Simulation summary

Compound & Space group & System & Theory & Remark & Calculated band-gap energy [eV] & measured \\
\hline
cubic spinel CdIn2O4 & - & on the r2SCAN structure & CAM-B3LYP & - & 5.48 & - \\
Ca3Al2Si3O12 & #230 & - & revTPSS & - & 5.25 & - \\
AgGaTe2 & #122 & - & SCAN & - & 0.50 & band gap 1.31 eV (chalcopyrite, 300 K, direct) \\
La2O2Te & I4/mmm & - & HSE06, corrected for spin-orbit coupling & - & 2.58 & - \\
SnF4 & I4/mmm & - & B3LYP & - & 5.71 & - \\
scheelite-type BaMoO4 & I41/a & - & PBEsol & - & 4.04 & band gap 4.43 eV (Urbach fit of absorption edge) \\
zincblende BeSe & - & - & PBE+D3 & - & 2.59 & band gap 4.2 eV \\
green phase BaTm2CuO5 & - & - & r2SCANh & 4f levels left out & 3.01 & - \\